crystal & space group & case & theory & remark & result & experiment \\
\hline
VNbN₂ & Imm2, #44 & [001] axis strained uniaxially by +2.4% & DFT (PBEsol) & - & density of states within about 0.2 eV of the Fermi energy 0.158 states/eV per atom; average band velocity magnitude at EF 2.698 10⁵ m/s; orientation-averaged ρλ product 47.89 10⁻¹⁶ Ω m²; E_strain 8.612 meV per atom; uniaxial normal stress (compression negative) 11.89 GPa & - \\
CuBaSi & P6₃/mmc, #194 & - & r2SCAN meta-GGA & - & theoretical band-gap energy 0.00 eV & - \\
ZrScPSe & R3m, #160 & - & DFT (PBEsol) & doubtful & phonon-limited basal-plane resistivity at 300 K 32.55 micro-ohm cm; phonon resistivity ρph parallel to c at T = 300 K 76.21 micro-ohm cm; electron-phonon coupling parameter 0.150; 300 K electron mean free path 11.12 nm & - \\
vacancy-ordered double perovskite HfCs₂Cl₆ & - & - & r2SCAN+D3(BJ)-ATM & - & theoretical band-gap energy 4.63 eV & optical gap = 5.6 eV (powder, photoluminescence excitation maximum of the intrinsic 375 nm emission) \\
CaRh2O6 & P-31m & - & PBEsol+DMFT & - & highest long-lived on-site d-electron moment in the paramagnetic (PM) phase 0.439 μB; largest instantaneous d-shell moment m_inst 1.542 μB; QP mass enhancement 1.308 & - \\
BiTi₂ & I4/mmm, #139 & biaxially strained by +1% in the (100) plane & DFT (PBEsol) & - & frequency of the lowest Γ-point optical mode (negative values denote imaginary frequencies) 64.90 1/cm & - \\
ReSSe & P3m1, #156 & - & r2SCAN+D3(BJ) & - & theoretical band-gap energy 0.00 eV & ReSSe (alloy, P-1): optical gap = 1.39 eV (exciton peak in optical absorption) \\
In3Ga2P4Sb & Cm & - & PBEsol+D3(BJ) & - & theoretical band-gap energy 0.33 eV & - \\
TiPdGe & F-43m & - & DFT-LDA & - & theoretical band-gap energy 0.74 eV & - \\
GaAl2N3 & Immm & - & PBEsol on HSE06 bands+SOC & - & mean mobility of electrons over crystal directions at 300 K 502.6 cm2/V·s; average electron mobility in the strained plane at 300 K 431.4 cm2/V·s; electron mobility perpendicular to the strained plane at 300 K 644.8 cm2/V·s; μh (300 K, directional average) 128.0 cm2/V·s; in-plane averaged hole mobility μh (strained plane, T = 300 K) 159.5 cm2/V·s; hole mobility perpendicular to the strained plane at 300 K 65.19 cm2/V·s & - \\
Pt₁₀RhIr & I4/mmm, #139 & under 3 GPa & r2SCAN meta-GGA & - & a 3.903 Å; lattice constant c 23.49 Å; mass per unit volume 20.85 g cm⁻³; mean NN distance 2.736 Å; shortest Rh nearest-neighbour distance 2.712 Å; distance from Rh to its farthest first-shell neighbor 2.760 Å & - \\
Au₃Ba & R-3m, #166 & - & HSE06 hybrid DFT & - & frequency of the lowest Γ-point optical mode (negative values denote imaginary frequencies) 38.84 1/cm & - \\
In₇N₂P₄As & R3m, #160 & [11-20] axis strained uniaxially by -0.75% & GFN1-xTB (tight binding) & - & average volume per atom 24.0 A^3/atom & - \\
Ga₂CuPd₃ & P4/mmm, #123 & - & DFT (PBEsol) & - & theoretical band-gap energy 0.00 eV & - \\
ordered Hf₀.₅Ti₀.₅Au & P4mm, #99 & under 5 GPa & PBEsol+DMFT & - & highest long-lived on-site d-electron moment in the paramagnetic (PM) phase 0.061 μB; largest instantaneous d-shell moment m_inst 1.645 μB; QP mass enhancement 1.086 & - \\
MgAg2SiS4 & P-42m & - & DFT (PBEsol) & - & elastic stiffness constant C13 58.01 GPa; elastic stiffness constant C33 84.92 GPa; elastic stiffness constant C44 25.65 GPa; Poisson's ratio (Voigt–Reuss–Hill average) 0.374; polycrystalline longitudinal elastic wave velocity vl 4.858 km s⁻¹; transverse sound velocity vt of the polycrystalline aggregate 2.182 km s⁻¹ & - \\
SnCd & Pm-3m, #221 & - & DFT (PBEsol) & - & ΔEf 0.08 eV per atom & - \\
TiSi₄C₅ & I-4m2, #119 & - & DFT (PBEsol) & - & theoretical direct band gap 0.941 eV & - \\
RbNaZnSe2 & I-4m2 & - & DFT (PBEsol) & - & long-wavelength refractive index n∞ averaged over polarisation directions 2.336 & - \\
BeCd₃SeTe₃ & Pmm2, #25 & same cell size and shape as Hg₃BeSeTe₃ & ωB97X & - & theoretical direct band gap 5.805 eV & - \\
ZnSr₂SeO₆ & Fm-3m, #225 & - & HSE06 hybrid DFT & - & average volume per atom 11.6 A^3/atom & - \\
CaBa₂GeTe₄ & P2/m, #10 & same cell size and shape as Ba₂CaSnTe₄ & DFT (PBEsol) & - & theoretical direct band gap 1.504 eV & - \\
L12 Pd₃Fe & - & - & MACE-MPA-0 (machine-learned potential) & - & frequency of the lowest Γ-point optical mode (negative values denote imaginary frequencies) 130.5 1/cm & - \\
La2Sc2AlN5 & R3m & - & r2SCAN+rVV10 & doubtful: it includes the strain energy of another functional's geometry & ΔEf -1.59 eV per atom & - \\